PET-OMat-S (machine-learned potential) predicts that a Si substitutional on Ge (site 3 of 3) in ScMn6Ge6 (scandium manganese germanide) (P6/mmm, No. 191) (1 out of 18) has a substitution energy of -0.17 eV.
HISS gives the (100) surface of AgSbS2 (Pnma) (9.3 Å film) a calculated band gap of 1.83 eV. As measured, bulk AgSbS2 (miargyrite, monoclinic, Cc) has a band gap of 1.72 eV (powder, diffuse reflectance spectroscopy).
r2SCAN+SOC predicts that Sn substituting for W in WP2 (C2/m) (1 in 12) (remark: doubtful: it includes the strain energy of another functional's geometry) has a substitution energy of 4.05 eV.
r2SCAN meta-GGA predicts that the (010) facet of La6PtSe5 (lanthanum platinum selenide) (C2/m, No. 12) (12.8 Å slab) has a ⟨dNN⟩ of 2.969 Å, a slab thickness d between the centres of the outermost atoms of 10.96 Å and a min. internuclear distance of 2.842 Å.
r2SCAN meta-GGA predicts that CaCdPb (P-62m) has a volume per atom of 27.8 Å^3/atom.
r2SCAN+D3(BJ) predicts that P substituting for Se (site 4 of 4) in Pt5SSe4Te5 (P3m1) (1 in 12) has a N(E) within ~0.4 eV of EF of 0.335 states/eV per atom.
DFT (PBEsol) predicts that ordered Rb0.5K0.5GeH3 (Pm, No. 6) has an average high-frequency dielectric constant of 3.984 and a mean long-wavelength refractive index of 1.996.
MS0 gives a S substitutional on As in CuAl3As2Se2 (P-4m2, No. 115) (1 out of 8) a calculated maximum bandgap in the neighbourhood of the Fermi energy of 1.063 eV and a calculated HOMO-LUMO gap of 0.000 eV.
r2SCAN meta-GGA gives a slab model of the (0001) surface of AsTe2 (thickness ≈ 11 Å, S substituted for the outermost Te) a calculated band gap of 0.00 eV.
PET-OMat-S (machine-learned potential) predicts that intermetallic IrPdCuGa(110) surface (F-43m, No. 216) (10.6 Å slab) has a γ_surf of 1.54 J m-2.
HSE06+D3(BJ) predicts that a sheet of GaSF (R3m) (1 layer) (remark: doubtful) has an ionization potential of 7.77 eV.
DFT (PBEsol) gives intermetallic CaSc2Pd2 (P4/mbm, No. 127) a single-crystal elastic constant C44 of 23.66 GPa, a ν_VRH of 0.385, an aggregate compressional wave velocity VP of 4.323 km/s, a transverse elastic wave velocity in the polycrystal of 1.870 km/s and a Debye temperature from elastic constants of 229.8 K.
HSE12s gives the (010) facet of CsZnAs (cesium zinc arsenide) (C2/m, No. 12) (8.3 Å slab) an electron affinity (EA) of 1.43 eV.
PET-MAD-S 1.6 (machine-learned potential) predicts that BaNiAuP (barium nickel gold phosphide) (P4/nmm, No. 129) has a volume per atom of 21.7 Å^3/atom.
SG4 gives a neutral B interstitial defect in Y6Ge2As3Se (P-1, No. 2) (vs. pure elements, 36 atoms/cell) (remark: doubtful: it includes the strain energy of another functional's geometry) an E_form of 0.17 eV.
DFT (PBEsol) gives a (101) film of LaPdBi2 (about 8 Å thick (on the ordered crystal's own axes), with As for the outermost Bi) an electron work function of 4.10 eV.
WC predicts that KMgSbBr4Cl2 (C2, No. 5) (remark: doubtful) has a conduction-band effective mass of 1.06 m0.
r2SCAN meta-GGA gives intermetallic MnRuNiGa(110) surface (F-43m, No. 216) (6.2 Å slab) a N(E) within ~0.2 eV of EF of 0.570 states/eV per atom, a spin polarization near EF of 17.03 % and a highest spin magnetic moment among all atomic sites of 4.018 Bohr magnetons.
HSE06 hybrid DFT gives a neutral Rb vacancy defect (site 1 of 3) in Rb3BiF6 (rubidium bismuth fluoride) (R3, No. 146) (vs. pure elements, 30 atoms/cell) an E_form of 4.71 eV.
BEEF-vdW predicts that a neutral Mn-on-Fe antisite in Mn2FeAl (F-43m) (32-atom cell, from the pure elements) (remark: doubtful: it includes the strain energy of another functional's geometry) has an E_form of 0.21 eV.
DFT (PBEsol) predicts that P substituting for C (site 4 of 4) in Ti2TaNbC4 (Pmm2) (1 in 16) has a N(E) within ~0.4 eV of EF of 0.316 states/eV per atom.
HSE06@PBE predicts that ordered ZnIn0.5Al1.5O4 (P1, No. 1) has a calculated maximum bandgap in the neighbourhood of the Fermi energy of 4.133 eV and a calculated HOMO-LUMO gap of 4.133 eV.
r2SCAN meta-GGA predicts that Hf3Ge2 (hafnium germanide) (P4/mbm, No. 127) has a volume per atom of 18.7 Å^3/atom.
DFT-LDA predicts that a neutral Ag vacancy defect (6-fold site) in Ag5Pb2O6 (silver lead oxide) (P-31m, No. 162) (supercell of 26 atoms) has a N(E) within ~0.4 eV of EF of 0.086 states/eV per atom.
r2SCAN meta-GGA predicts that a S substitutional on N (site 3 of 6) in ordered Zr0.5Ti0.5N (P4mm, No. 99) (1 out of 24) has a substitution energy of 3.35 eV.
PET-OMat-S+D3(BJ) (machine-learned potential) gives ordered Mg0.2Cd0.6Zn0.2Te (R3m, No. 160) a bulk modulus K of 40 GPa.
DFT (PBEsol) predicts that intermetallic CrMoRu6Al4 (Amm2, No. 38) has a volume per atom of 13.3 Å^3/atom.
DFT (PBEsol) predicts that a Sb substitutional on Nb in lithium niobite (LiNbO2) (1 out of 8) has a calculated maximum bandgap in the neighbourhood of the Fermi energy of 1.048 eV and a calculated HOMO-LUMO gap of 0.000 eV.
DFT (PBEsol) predicts that a Li substitutional on Zn (site 4 of 6) in Zn6S3Se2Te (P3m1, No. 156) (1 out of 18) (remark: doubtful) has a total spin moment per cell of 0.254 Bohr magnetons and a highest spin magnetic moment among all atomic sites of 0.059 Bohr magnetons.
HSE06 hybrid DFT gives the (010) facet of Mn2TiS4 (manganese titanium sulfide) (Cm, No. 8) (4.8 Å slab) (remark: doubtful: it includes the strain energy of another functional's geometry) a γ_surf of 0.59 J m-2.
HSEsol predicts that a two-dimensional crystal of NbPtS2Se2 (Pm, No. 6) (3-layer slab) (remark: doubtful) has an electron work function of 5.17 eV.
HSE06 hybrid DFT predicts that the (11-20) surface of CsFeGaF6 (P312) (8.1 Å film) has a γ_surf of 0.33 J m-2.